Calculated properties

Crystal, Symmetry, Case, Method, Remark, Result, lab value
KBiSe2, R3m, -, BLYP, -, electron effective mass 0.19 m_0, -
Au3Sn2Ge2, "C2/m, No. 12", "(001) facet, 12.5 Å thick film", r2SCAN+SOC, -, density of states N(E) averaged over approximately E_F ± 0.2 eV 0.431 states/eV per atom, -
Ga2AlNP2, "I-4m2, No. 119", "(100) facet, 3.6 Å thick film", HISS, -, calculated lowest direct bandgap 2.532 eV, -
Mn23C6, Fm-3m, -, PBEsol, doubtful, lattice constant a 10.24 Å, a = 10.598 Å (cubic)
beta-Ta2N, -, "(10-11) facet, 10.0 Å thick film", PET-MAD-S 1.6 (machine-learned potential), -, γ_surf 3.15 J m⁻², -
LaScNiS3, "P21/m, No. 11", "(010) facet, 3.7 Å thick film", HLE16, -, calculated band-gap energy 0.22 eV, -
Li2MnF5, "C2/c, No. 15", -, PBEsol, -, lattice constant a 10.00 Å; unit-cell parameter b 4.947 Å; cell length c 7.408 Å, "a = 10.016, b = 4.948, c = 7.408 Å (on the paper's own axes)"
TiGaF5, "C2/c, No. 15", "neutral missing fluorine atom (site 3 of 3), supercell size: 28 atoms", r2SCAN, -, net magnetic moment of the simulation cell (spin only) 1 μB; largest local magnetic moment (spin contribution) 0.316 μB, -